Calculated properties

optB86b-vdW gives TaW₅Mo₂ (space group Pm) a density of states within about 0.2 eV of the Fermi energy of 0.457 states/eV per atom.
MACE-MPA-0+D3(BJ) (machine-learned potential) gives In₆P₄SbAs (space group Cm) (remark: without LO-TO splitting) a highest-frequency Γ mode without LO–TO splitting of 327 1/cm.
PBEsol predicts that LaSc2S4Br (space group P4/mmm) (+4.5% shear strain between [001] and [100]) has a hole effective mass m_h* harmonically averaged over directions of 0.612 m_e, an elastic strain energy of 1.217 meV per atom and a shear stress σ_s of 0.309 GPa.
rev-vdW-DF2 gives ZnSn2GeO4 (space group Cm) (at 8 GPa) an electron band mass of 0.59 m_e.
PBE+U gives EuIrGe (space group Pnma) a formation enthalpy of -0.6 eV atom⁻¹.
PBEsol predicts that KLaHf2O6 (space group P4/mmm) has a bulk modulus B_0 of 179 GPa.
PBE predicts that 2H-BaMnO3 (space group P63/mmc) has a minimum optical phonon frequency ω_min at the Γ point (imaginary modes negative) of -33.30 1/cm.
PET-OMat-S (machine-learned potential) gives V₂IrNiSi₂ (space group R3m) a minimum optical phonon frequency ω_min at the Γ point (imaginary modes negative) of 118.4 1/cm.
PBE predicts that orthorhombic tridymite (SiO₂) (space group C222₁) has a minimum optical phonon frequency ω_min at the Γ point (imaginary modes negative) of 35.47 1/cm.
PBE gives SiSn (space group Pmma) an average volume per atom of 28 Å³/atom.
HSE06 gives a 2D sheet of Sn₂GeS₆ a CBM depth below vacuum of 5.2 eV.
HSE06 predicts that HgCdS₂ (space group P3m1) (at the lattice parameters of HgZnS₂) has a calculated band gap of 1.3 eV.
PBEsol gives BiSb₃Se₂Te₄ (space group Cm) an average volume per atom of 31 Å³/atom.
rev-vdW-DF2 predicts that Bi₂O₃ (space group Fd3̄m) has an average volume per atom of 18 Å³/atom. Measurements on Bi2O3 (P-421c) find a volume of 16.91 Å³/atom (diffraction).
HSE06 gives SrCuOTe (space group Cmcm) a calculated band gap of 0.0 eV.
r2SCAN gives Sc₃InAl₂N₆ (space group Amm2) an average volume per atom of 12 Å³/atom.
SCAN gives PtNiCu₃ (space group P3m1) (at the lattice parameters of PtNiAl₃) (remark: doubtful) a density of states within about 0.2 eV of the Fermi energy of 0.786 states/eV per atom.
rVV10 gives ZrSn3Se8 (space group P-3m1) (+1.5% biaxial strain in the (0001) plane) an elastic strain energy of 3.788 meV per atom and a direction-averaged in-plane stress σ_ip (positive for tension) of 1.469 GPa.
PBE predicts that TaNbO₅ (space group Cm) (-1.5% biaxial strain parallel to (001)) has a calculated minimum direct band gap of 3.104 eV.
MACE-MPA-0 (machine-learned potential) predicts that Zr2NO (space group R-3m) (at 7.5 GPa) has an average volume per atom of 12 Å³/atom.
LDA gives HfTi2O6 (space group P-3m1) (on the lattice of HfZr2O6) a calculated band gap of 1.3 eV.
PBEsol gives Cr2FeRuN (space group P4/mmm) (+1% biaxial strain in the (110) plane) an average volume per atom of 11 Å³/atom.
PBE predicts that MnCoGa2 (space group Fm-3m) (remark: doubtful) has an average volume per atom of 13 Å³/atom. In experiments on it, the volume is 12.47 Å³/atom (diffraction).
PBEsol predicts that LiPt₆Pd (space group P4/mmm) ([001] axis strained uniaxially by -2%) has an average volume per atom of 14 Å³/atom.